First-principles data

AlN [P-6m2], sheet, 2 layers / HSE06@PBE / calculated band gap 3.68 eV [experiment: bulk AlN (P63mc): band gap = 6.1 eV (direct)]
K2PtCl6-type Cl6Rb2Te(111) surface, t_film = 18.3 Å / MACE-MPA-0 (machine-learned potential) / surface energy 0.06 J/m2
Al2TaTi [P2/m, #10], Ge incorporated on the Al sublattice (Ge_Al) (next to 6 Al, 2 Ta and 4 Ti), 1 of 18 replaced / PBE / lattice constant a 5.010 Å / lattice constant b 2.872 Å / lattice constant c 5.080 Å / mean distance from the doped site to its 12 nearest neighbours 2.886 Å / change in volume per atom -0.084 %
molybdenite (MoS2) [P63/mmc, #194], neutral S-on-Mo antisite defect (S_Mo), in-plane strain: +1% biaxial, plane: (0001), cell size: 24 atoms, μ_Mo at the Mo-rich limit / PBEsol (remark: doubtful: it includes the strain energy of another functional's geometry) / formation energy 7.24 eV
rock-salt CTi [Fm-3m, #225] / AM05 / density of states within about 0.4 eV of the Fermi level 0.160 states/eV per atom
diamond cubic Si(111) surface [Fd-3m, #227], slab thickness 18.8 Å, H-passivated / HSE06@PBE / calculated smallest direct gap 2.352 eV [experiment: bulk Si (Fd-3m): smallest direct gap = 3.4 eV (300 K)]
Mg2O6SiSn [Cc, #9] / LDA / calculated band gap 2.42 eV
SiSn3 [P-4m2, #115] / HSE06 / calculated band gap 0.17 eV
SSb2SeTe [R3m, #160], ε_biaxial = -1.5%, strain plane (0001) / PBE+D3(BJ) / lattice constant a 3.997 Å / lattice constant c 28.69 Å
S3SeSnZr [P3m1, #156], neutral S-on-Sn antisite defect (S_Sn), 24-atom supercell, referenced to the pure elements / MACE-MPA-0 (machine-learned potential) (remark: doubtful: it includes the strain energy of another functional's geometry) / formation energy 3.24 eV
alpha-cristobalite SiO2 [P41212] / Vashishta (force field) / volume 13.5 Å³/atom [experiment: volume = 14.27 Å³/atom (diffraction)]
B2CoNi3(110) surface [Fmm2, #42], t_film = 7.2 Å / PET-OMat-S (machine-learned potential) / surface energy 2.35 J/m2
D022 Al3Ta(100) surface, t_film = 3.8 Å / LDA (remark: doubtful: it includes the strain energy of another functional's geometry) / surface energy 2.26 J/m2
trogtalite (CoSe2), Cl incorporated on the Se sublattice (Cl_Se), x_Cl = 12.5% / PBE / lattice constant a 5.850 Å / mean distance from the doped site to its 4 nearest neighbours 2.527 Å / change in volume per atom 0.138 %
WMo3Te8 [Pmm2] / rev-vdW-DF2 / lattice constant a 3.535 Å / lattice constant b 14.08 Å / lattice constant c 6.124 Å
Bi2Sb4Se3Te6 [C2/m], sheet, 1 layer / PBE+D3(BJ) / calculated smallest direct gap 1.026 eV
Ga6SSe3Te2, sheet / HSEsol (remark: doubtful) / ionization potential 6.06 eV
Bi2O2S [I4/mmm, #139] / SCAN (remark: doubtful: it includes the strain energy of another functional's geometry) / formation energy -0.93 eV/atom
CdMgS2, (11-20) film, ~8 Å thick ({110} of the parent cubic lattice), outermost S replaced by Se / PBEsol / ionization potential 6.00 eV
alpha-quartz GeO2 [P3221], (0001) surface, 9.5 Å film / PBEsol / electron affinity 4.90 eV
AlScSe3 [P3m1, #156] / HSEsol / calculated band gap 2.12 eV
Ba2Ca2Hf3O12Ti [P-4, #81] / r2SCAN (remark: doubtful: it includes the strain energy of another functional's geometry) / formation energy -3.59 eV/atom
orthorhombic SiP [Cmc21], sheet, 1 layer / r2SCAN+D3(BJ) (remark: doubtful) / electron effective mass 0.25 m_e
N8Nb7Ti [Pmm2, #25] / PBEsol / density of states within about 0.4 eV of the Fermi level 0.274 states/eV per atom
Mn2NiO3(10-10) surface [P-3m1, #164], t_film = 8.0 Å / PBE (remark: doubtful) / magnetic moment 1.45 μB/atom
Br4CdF2Zn2 [I4/mmm, #139] / PBEsol / bulk modulus 38 GPa
Mn2SbTe5V [P3m1, #156], sheet, number of layers: 1 / PBE+D3(BJ) (remark: doubtful) / work function 4.98 eV
Si3Ge2Sn [P3m1], (11-20) surface, 4.0 Å film, hydrogen-capped / LDA / ionization potential 4.93 eV
BrClF2Pb2 [P4mm, #99], neutral Pb-on-Br antisite defect (Pb_Br), 24-atom supercell, referenced to the pure elements / PBEsol / formation energy 4.50 eV
TaNbAsP [Pmm2] / PBEsol (remark: doubtful: it includes the strain energy of another functional's geometry) / formation energy -0.85 eV/atom
NiAs-type CuSn / LDA / density of states within about 0.2 eV of the Fermi level 0.301 states/eV per atom / mean Fermi velocity 11.70 10⁵ m/s
GeSb2Se2Te2 [R3m, #160] / LDA / volume 27.3 Å³/atom